DFT results

Crystal & Space group & Case & Theory & Calculated Eg [eV] & experimental value \\
\hline
CrYAsS & P4/nmm & constrained to the LaCrAsS lattice & DFT-PBE & 0.00 & - \\
YGaN2 & P3m1 & - & DFT-HSE06 & 1.92 & - \\
Janus MoSSe & - & constrained to the GeSSe lattice & r2SCAN+rVV10 & 0.00 & MoSSe (Janus 1H monolayer, P3m1): optical gap 1.75 eV (monolayer, 77 K, photoluminescence) \\
AlGa3N4 & Pm & ε_biax = -3% in the (001) plane & PBE0@PBE & 4.37 & AlGa3N4 (alloy, P63mc): band gap 3.95 eV (film, 106 nm, 300 K, spectroscopic ellipsometry) \\
ScGaO3 & R3c & - & DFT (LDA) & 3.98 & - \\
BaSe2 & I4/mmm & - & r2SCAN0+D4 & 2.80 & - \\
Cd4SeTe3 & Pmm2 & - & HSE06@PBE & 1.18 & - \\
wurtzite AlAs & P63mc & -1.5% biaxial strain in the (0001) plane & DFT-PBEsol & 1.49 & unstrained AlAs (zincblende, F-43m): band gap 2.15 eV (300 K, indirect) \\
ditantalum pentoxide & I4/mmm & P = 1.5 GPa & DFT-PBE & 1.68 & Ta2O5 (phase not stated) at ambient pressure: band gap 3.9 eV \\
cubic gallium monoarsenide & - & ε_biax = -2% in the (001) plane & DFT (LDA) & 0.00 & unstrained GaAs (cubic, F-43m): band gap 1.35 eV \\
In2SeS & Pm & ε_biax = -2.4% in the (001) plane & PBE+D3(BJ) & 0.93 & - \\
WSSe & - & atomically thin sheet & DFT-HSE06 & 2.34 & - \\
ZrHfS4 & I-4m2 & - & DFT-HSE06 & 1.04 & - \\
orthorhombic barium metatitanate & - & - & GW (G0W0 from LDA) & 4.10 & BaTiO3 (tetragonal, P4mm): band gap 3.3 eV \\
Pb2TiSnO6 & R3m & - & DFT-HSE06 & 4.06 & - \\
PbSnP2 & R3m & - & HSEsol & 1.38 & - \\
Ruddlesden–Popper Ta2SrLi2O7 & I4/mmm & ε_biax = -1.2% in the (001) plane & DFT-PBE & 2.26 & unstrained Ta2SrLi2O7 (I4/mmm): band gap 3.9 eV (powder, diffuse reflectance) \\
SrBaF4 & P4/mmm & - & GW (G0W0 from PBE) & 9.62 & - \\
Ga3InSe4 & P3m1 & ε_biax = -1% in the (0001) plane & DFT-r2SCAN & 1.21 & - \\
RuNi2Si6 & P-3m1 & - & PW91 & 0.00 & - \\
MgCu2-type Al2Ca & - & - & DFT-PBEsol & 0.00 & - \\
PdPtSe3S & P21 & +3% axial strain along [010] at fixed cross-section & DFT-PBEsol & 0.24 & - \\
PbSnO2 & Cmc21 & at 4.5 GPa & DFT-HSE06 & 2.04 & - \\
Sn2SSe & Pmn21 & +1% axial strain along [001] at fixed cross-section & vdW-DF-C09 & 0.67 & - \\